First-principles data

Sc7Au2Te2 (space group Imm2) | HSE | volume per atom: 23.1 A^3/atom
BaY2O4 (space group Pnma) | PBE0 | volume per atom: 15.5 A^3/atom
FeCo3Ge (space group Cmcm) | r²SCAN | volume per atom: 11.4 A^3/atom
Bi2GeS4 (space group R-3m) | r2SCAN+rVV10 | volume per atom: 24.3 A^3/atom
HfPd15Sn4 (space group P4/mmm) | r2SCAN+rVV10 | volume per atom: 15.8 A^3/atom
wurtzite InAs | r2SCAN+rVV10 | volume per atom: 28.1 A^3/atom [experimental value: InAs (F-43m): volume = 27.79 Å³/atom (diffraction)]
La2Ge2Se (space group R-3m) | r2SCAN+D4 | volume per atom: 25.8 A^3/atom
YBiO4 (space group P2/c) | r2SCANh | volume per atom: 13.0 A^3/atom
NaIn2Ga (space group P4/mmm) | GGA-PBEsol | volume per atom: 22.7 A^3/atom
GeAs3S6 (space group R3) | rev-vdW-DF2 | volume per atom: 24.0 A^3/atom
SrPbO2 (space group C2/c) | r²SCAN | volume per atom: 17.8 A^3/atom
Y2Ni (space group Pnma) | r²SCAN | volume per atom: 23.6 A^3/atom
Ba3Sn2N2 (space group P21/m) | r²SCAN | volume per atom: 29.2 A^3/atom
Y4AsTe3 (space group Cmmm) | r2SCAN+rVV10 | volume per atom: 27.9 A^3/atom
Ba2W2N5 (space group C2/m) | HSE | volume per atom: 16.8 A^3/atom
Ti2ZnAl (space group P4/mmm) | r²SCAN | volume per atom: 15.8 A^3/atom